Computed values

## Al₃Ga₃NP₅ [Cm], neutral P on the Ga site (next to 2 N and 2 P), 36-atom cell
GGA-PBE results
calculated largest E_g near the Fermi energy: 0.612 eV
calculated energy separation between the highest filled and lowest empty states: 0.612 eV

## cubic CaRbF₃
GGA-PBEsol results
calculated largest E_g near the Fermi energy: 6.484 eV
calculated energy separation between the highest filled and lowest empty states: 6.484 eV
experiment: band gap = 10.9 eV

## GaAlN2 [C222], under -1.5% of biaxial strain in the (110) plane ({100} on the underlying cubic axes)
r²SCAN results
calculated largest E_g near the Fermi energy: 3.552 eV
calculated energy separation between the highest filled and lowest empty states: 3.552 eV

## Al₃PAs₂ [P3m1], neutral P vacancy, under +1.2% of biaxial strain in the (0001) plane ({111} on the underlying cubic axes), 24-atom cell
HSEsol results
remark: doubtful
calculated largest E_g near the Fermi energy: 0.586 eV
total spin moment m_s of the cell: 0.500 μB
maximum atom-resolved spin moment: 0.035 μB